Compound & Symmetry & Case & Theory & Volume per atom [Å^3/atom] & measured \\
\hline
CS2 & Pnma & at 0.5 GPa & rVV10 & 23.8 & - \\
CsCl-type magnesium oxide & - & - & DFT (r2SCAN) & 9.0 & MgO (Fm-3m): volume 9.33 Å³/atom (298 K, diffraction) \\
RuPt5 & Cmmm, #65 & - & PET-OMat-S (machine-learned potential) & 15.3 & - \\
Ag2Ta & Immm, #71 & - & DFT (r2SCAN) & 17.1 & - \\